Computed values

Within PBEsol, NbV [Pm-3m] is found to have a volume of 15.3 Å³/atom. Within r²SCAN, CsCl-type LiAg [Pm-3m] is found to have a volume of 15.5 Å³/atom. Measurements on LiAg (Pm-3m) find a volume of 15.90 Å³/atom (diffraction). MoTa [#123] (3/3 SL) was studied in MACE-MPA-0 (machine-learned potential), where its volume equals 17.0 Å³/atom. ordered Mg₀.₅Zn₀.₅O [#166] (-0.75% biaxial strain parallel to (112̄0)) was studied in PBEsol, where its volume equals 9.4 Å³/atom. ordered Sc₀.₅In₀.₅N [#156] (-1% biaxial strain parallel to (0001)) was studied in PBE, where its volume equals 15.2 Å³/atom. Within PBEsol, double perovskite InBa₂SbO₆ is found to have a volume of 14.2 Å³/atom. Within PET-MAD-S 1.6 (machine-learned potential), fluorite-type lanthanum dihydride is found to have a volume of 15.2 Å³/atom. Measurements on LaH2 (Fm-3m) find a volume of 15.17 Å³/atom (diffraction). ordered In₀.₅Al₀.₅P [#115] (uniaxial [100] strain of -1.2%) was studied in PET-OMat-S (machine-learned potential), where its volume equals 23.3 Å³/atom. KO3Br [R3m] (+1.2% biaxial strain in the (0001) plane) was studied in PBEsol, where its volume equals 16.8 Å³/atom. Measurements on unstrained KO3Br (R3m) find a volume of 16.95 Å³/atom (diffraction). rock-salt scandium nitride was studied in PBEsol, where its volume equals 11.2 Å³/atom. Experimentally, it has a volume of 10.94 Å³/atom (diffraction). zinc-blende indium phosphide [#216] (3 GPa) was studied in PBEsol, where its volume equals 24.4 Å³/atom. When InP (F-43m) at ambient pressure is measured, the volume is 25.41 Å³/atom (diffraction). gamma-TiAl [P4/mmm] (at 4 GPa) was studied in EAM (force field), where its volume equals 16.3 Å³/atom. Within PBEsol, zinc-blende boron phosphide [#216] (uniaxial [111] strain of +1%) is found to have a volume of 11.6 Å³/atom. Measurements on unstrained BP (F-43m) find a volume of 11.68 Å³/atom (diffraction). Within r²SCAN, Ti3Ni2 [P-3m1] (remark: doubtful) is found to have a volume of 15.2 Å³/atom. zinc-blende GaP [F-43m] (+1.6% biaxial strain in the (001) plane) was studied in AM05, where its volume equals 20.5 Å³/atom. When unstrained GaP (F-43m) is measured, the volume is 20.24 Å³/atom (diffraction). Within PET-OMAD-S (machine-learned potential), CuIr [P4/mmm] is found to have a volume of 12.9 Å³/atom. Within PBEsol, Cu3OI [Pm-3m] is found to have a volume of 14.4 Å³/atom. cadmoselite (cadmium selenide) (1.5 GPa) was studied in PBE, where its volume equals 29.1 Å³/atom. In experiments on CdSe (P63mc) at ambient pressure, the volume is 28.05 Å³/atom (diffraction). Ti₃CN₂ [#164] was studied in r²SCAN, where its volume equals 9.7 Å³/atom. Within PBEsol, zinc-blende beryllium selenide [#216] (12 GPa) is found to have a volume of 15.0 Å³/atom. hcp cadmium [#194] was studied in PBE (remark: doubtful: the k-mesh, or the interpolation on it, may be too coarse), where its volume equals 22.6 Å³/atom. When Cd (P63/mmc) is measured, the volume is 21.59 Å³/atom (diffraction). InGa₂PBi₂ [#119] was studied in PET-OMat-S (machine-learned potential), where its volume equals 30.9 Å³/atom. Within PBEsol, D022 NbAl3 [I4/mmm] is found to have a volume of 15.7 Å³/atom. Within PBE, ordered W₀.₅Mo₀.₅Si₂ [#123] is found to have a volume of 13.6 Å³/atom. Within LDA, Heusler LuPd2Pb [Fm-3m] is found to have a volume of 18.3 Å³/atom. Within PET-OMat-S+D3(BJ) (machine-learned potential), zinc-blende ZnSe is found to have a volume of 22.7 Å³/atom. In experiments on it, the volume is 22.55 Å³/atom (diffraction). antifluorite lithium selenide [#225] (+2% biaxial strain parallel to (111)) was studied in PBE+D3(BJ), where its volume equals 17.3 Å³/atom. Experimentally, unstrained Li2Se (Fm-3m) has a volume of 18.05 Å³/atom (diffraction). Within PBE, CuAu-ordered Ga₀.₅Al₀.₅N [#115] is found to have a volume of 11.4 Å³/atom. Within PET-OMAD-S (machine-learned potential), Nb₃TiH₈ [#221] is found to have a volume of 7.5 Å³/atom. Within PET-OMAD-S (machine-learned potential), calcium chloride [#225] is found to have a volume of 24.2 Å³/atom. In the lab, CaCl2 (Pnnm) shows a volume of 28.09 Å³/atom (diffraction). rock-salt cadmium oxide (8 GPa) was studied in BLYP, where its volume equals 13.4 Å³/atom. As measured, CdO (Fm-3m) at ambient pressure has a volume of 12.94 Å³/atom (diffraction). AuLaGe [#186] (-0.75% biaxial strain parallel to (0001)) was studied in r2SCAN+SOC, where its volume equals 23.7 Å³/atom. In the lab, unstrained AuLaGe (P63mc) shows a volume of 23.45 Å³/atom (diffraction).